First-principles data

- ZrSSe [P3̄m1, #164]: r²SCAN+rVV10 volume 24.3 Å³/atom
- HfNbSe4, sheet: r²SCAN work function 5.11 eV
- ScFe₅Sn₂C₂ [I4/mmm, #139]: PET-OMat-S (machine-learned potential) (remark: not the ground state) volume 12.5 Å³/atom
- Ti3V2N5 [R-3m], +3% uniaxial strain along [0001], other dimensions held: PET-OMAD-S (machine-learned potential) energy relative to the unstrained cell 10.36 meV/atom, uniaxial stress, positive in tension 12.32 GPa
- alpha-Sn [Fd-3m], +0.75% biaxial strain in the (001) plane: GFN1-xTB (tight binding) volume 34.6 Å³/atom; vs expt.: unstrained Sn (Fd-3m): volume = 34.19 Å³/atom (diffraction)
- Ba₃MnAg₁₀ [Immm, #71]: GGA-PBE largest spin moment on one atom 4.040 μB
- ordered AgTa₀.₅Nb₀.₅O₃ [R3̄, #148]: r²SCAN density 8.025 g/cm³, mean distance to the nearest neighbour 2.078 Å, lattice constant a 5.519 Å, lattice constant c 13.78 Å, mean distance from the Ag site to its 3 nearest neighbours 2.430 Å
- cubic LaTiO3 [Pm-3m], at 3 GPa: GGA-PBEsol calculated band gap 0.00 eV; vs expt.: LaTiO3 (phase not stated) at ambient pressure: band gap = 0.2 eV (Mott insulating phase, approximate)
- SiCO₄ [Cmmm, #65], P = 15 GPa: PBEsol+D3(BJ)-ATM volume 6.6 Å³/atom
- Mg₆Zn₂CN [P4/mmm, #123], biaxially strained by -1.6% in the (100) plane: GGA-PBE density of states within about 0.2 eV of the Fermi level 0.328 states/eV per atom, energy relative to the unstrained cell 3.387 meV/atom, mean in-plane stress, positive in tension -2.140 GPa
- ordered Ga₀.₄Al₀.₆Sb [Imm2, #44], biaxially strained by -2.25% in the (100) plane, cell otherwise fixed: GGA-PBEsol (remark: doubtful) mean electron effective mass 0.16 m_e
- CoNiGeSi [P2₁, #4], biaxially strained by +1.5% in the (010) plane: GGA-PBEsol longest distance from Si to its first shell of neighbours 2.889 Å, strain normal to the (010) plane -1.367 %